Computed values

Formula	Space group	expt.	Theory	V/N [A^3/atom]
calcite-type SrCO3	-	SrCO3 (Pnma): volume 12.95 Å³/atom (diffraction)	HSE06	14.5
NbRh4Ga3	P4/mmm, no. 123	-	r2SCAN	14.2
ordered Ba0.5Sr0.5SbO3	R3, no. 146	-	r2SCAN	14.9
Sc2Ta3Hg2C4	R-3m, no. 166	-	r2SCAN	14.2
Na3LaMo4O12	Im-3	-	r2SCAN	11.7
Sr5V3O13	P63/m, no. 176	-	r2SCANh	15.4
Ti3Cu4Sn4	P-43m	-	r2SCAN	19.4
corundum-type Ti2O3	-	volume 10.53 Å³/atom (diffraction)	HSEsol	10.2